First-principles data

GaCo3Mg2 in #166, +2% biaxial strain in the (0001) plane; GGA-PBEsol; magnetic moment per atom 0.58 μ_B/atom
In4P3As in #156; r²SCAN+SOC; effective mass of electrons 0.06 m₀
V2PdN in R-3m; r²SCAN+rVV10; near-Fermi-level density of states (DOS, window half-width ≈ 0.2 eV) 0.820 states/eV per atom; Fermi velocity averaged over the Fermi surface 3.411 10⁵ m/s
hexagonal YPdAl in P-62m; GGA-PBEsol; mass density 6.357 g cm⁻³; average distance from each atom to its closest neighbor 2.753 Å; ⟨d_NN⟩ (Pd site, 9-fold coordination) 2.823 Å
Mn2As in #129, +1% uniaxial strain along [100]; mTASK; magnetic moment per atom 2.82 μ_B/atom
HfTiZr2S6Se2 in Cm; rVV10; compression modulus 38 GPa
NbW4Ta2 in #166; PET-OMat-S (machine-learned potential); heat of formation -0.07 eV atom⁻¹
Na4K4SOSe2 in #107; AM05; heat of formation -1.10 eV atom⁻¹
S in #67, at 2 GPa; LDA; lowest optical-branch frequency at the BZ center (negative for an imaginary mode) 96.58 cm⁻¹
AlCoIrTi in #216, at 12 GPa; MS-PBEl; near-Fermi-level density of states (DOS, window half-width ≈ 0.2 eV) 0.260 states/eV per atom; Fermi velocity averaged over the Fermi surface 4.644 10⁵ m/s; DOS spin polarization near E_F 100 %; largest local spin magnetic moment μ_spin 1.181 μ_B
Co5AlTa2 in #21; OFR2; near-Fermi-level density of states (DOS, window half-width ≈ 0.2 eV) 0.836 states/eV per atom; DOS spin polarization near E_F -37.07 %; largest local spin magnetic moment μ_spin 1.089 μ_B
A15 V3Si in Pm-3n, +1.6% uniaxial strain along [111], other dimensions held; HSE; calculated energy gap 0.00 eV [experimental value: unstrained V3Si (Pm-3n): band gap = 0 eV (a metal, no gap)]
Sn2AuNi2 in #156; MACE-MPA-0 (machine-learned potential); volume 17.4 Å3/atom
BiAuCu2Se4 in #121; SevenNet-0 (machine-learned potential); heat of formation -0.18 eV atom⁻¹
GaHgTeI in #156; DSH; calculated energy gap 1.87 eV
MnSiO3 in #148, -0.8% biaxial strain in the (0001) plane; rigid-ion Morse (force field); volume 9.7 Å3/atom [experimental value: unstrained MnSiO3 (P-1): volume = 11.50 Å³/atom (diffraction)]
TaNi2Ga in P4/mmm, on the lattice of VNi2Ga; r²SCAN; basal-plane resistivity scaling figure of merit (ρ_0λ) 5.997 10⁻¹⁶ Ω m²; ρλ figure of merit for c-axis transport 8.741 10⁻¹⁶ Ω m²
In2Pd3Ge in #191; r²SCAN; mass density 8.777 g cm⁻³; average distance from each atom to its closest neighbor 2.739 Å; unit cell dimension a 5.436 Å; c lattice constant 4.595 Å; ⟨d_NN⟩ (Pd site, 10-fold coordination) 2.744 Å
CdMgO2 in #160, +3.6% biaxial strain in the (0001) plane; B1WC; calculated lowest direct band-gap energy E_dir 1.995 eV
V4Se3S5 in #8; rVV10; heat of formation -0.85 eV atom⁻¹
Bi3GaAl2Rb3H3 in #146, +3% uniaxial strain along [1-100], other dimensions held; HSE; calculated lowest direct band-gap energy E_dir 0.645 eV; strain energy 4.724 meV per atom; stress along the uniaxial loading direction (positive for tension) 1.730 GPa
La2TeSeS in #10; PET-OMat-S+D3(BJ) (machine-learned potential); volume 32.4 Å3/atom
SbSO in #139, +2% uniaxial strain along [110], other dimensions held; PET-MAD-S 1.6 (machine-learned potential) (remark: without LO-TO splitting); maximum zone-center phonon frequency (no LO-TO splitting) 522 cm⁻¹
Sr3AsClBr2 in #123; MS-B86bl; heat of formation -1.94 eV atom⁻¹
15R-SiC, +1.6% biaxial strain in the (11-20) plane; HSE; unit cell dimension a 3.107 Å; c lattice constant 38.31 Å; mass density 3.152 g cm⁻³; average distance from each atom to its closest neighbor 1.891 Å; distance from silicon to the closest atom in its first coordination shell 1.890 Å; maximum distance from Si to its first-shell neighbors 1.917 Å [experimental value: unstrained SiC (15R, R3m): a = 3.073, c = 37.7 Å (hexagonal axes), density = 3.21 g/cm³]
Mo3S5Se in #146; r²SCAN+rVV10; heat of formation -0.83 eV atom⁻¹
Rh2SbAsSe2 in P21; HSE; maximum phonon frequency at Γ (simulation cell) 280.8 cm⁻¹; ΔH_mix relative to RhSbSe (P213) and RhAsSe (P213) 27.27 meV per atom
TaMo4 in P-1; r²SCAN; unit cell dimension a 3.180 Å; unit cell dimension b 5.267 Å; c lattice constant 5.267 Å; mass density 11.69 g cm⁻³; average distance from each atom to its closest neighbor 2.739 Å; mean nearest-neighbour (NN) distance of tantalum for a coordination number of 8 2.773 Å
Pb2RuSrO6 in #148; OFR2; magnetic moment per atom 0.19 μ_B/atom
In2GaBSb3P in Pmm2; HSE; volume 26.4 Å3/atom
TaMo5 in Cmmm, -1% biaxial strain in the (001) plane; HSE; lowest optical-branch frequency at the BZ center (negative for an imaginary mode) 165.8 cm⁻¹
NaLiZnSe2 in P3m1; PET-OMat-S (machine-learned potential); shear modulus (VRH average) 18.02 GPa; isotropic Young's modulus in the Voigt–Reuss–Hill (VRH) scheme 45.61 GPa; second-order elastic constant C11 68.99 GPa; second-order elastic constant C12 24.92 GPa; second-order elastic constant C13 14.36 GPa; second-order elastic constant C33 51.73 GPa